First-principles data

GFN1-xTB (tight binding) predicts that HfSi4C5 (I-4, tetragonal) (remark: without LO-TO splitting) has a maximum zone-center phonon frequency (no LO-TO splitting) of 723 1/cm.
In experiments on SiO2 (P6222) at ambient pressure, the volume is 13.23 Å³/atom (diffraction). rigid-ion Morse (force field) predicts that beta-quartz SiO2 (at a pressure of 9 GPa) has a V/N of 13.0 Å3/atom.
PBE gives fluorite-type CoSi2 (Fm-3m) (+2.4% biaxial strain in the (001) plane, other dimensions held) a lowest ω_opt(Γ) (< 0 if imaginary) of 286.0 1/cm.
PBE+D3(BJ) predicts that Mo3VSe8 (Pmm2, orthorhombic) ([001], [010] shear strain component = +3%) has an average DOS within approximately ±0.4 eV of the Fermi level of 0.284 states/eV per atom, a strain energy per atom of 1.135 meV per atom and a shearing stress (τ) of 0.591 GPa.
PBE predicts that rhombohedral perovskite KNbO3 ((0001) biaxial strain, ε_∥ = +2%, ε_⊥ = 0) has a m_e* of 1.98 m₀.
rigid-ion Morse (force field) gives TiSiO4 (P2, monoclinic) (ε_[010] = +0.75%, uniaxial) a V/N of 15.7 Å3/atom.
PET-OMat-S (machine-learned potential) gives ScTaO4 (I-4m2, tetragonal) (ε_[100] = +1.5%, uniaxial) a strain energy per atom of 2.647 meV per atom and a uniaxial stress (+ tensile, − compressive) of 4.242 GPa.
PBE predicts that BaSc2TiO6 (Imm2, orthorhombic) has a theoretical band gap of 2.79 eV.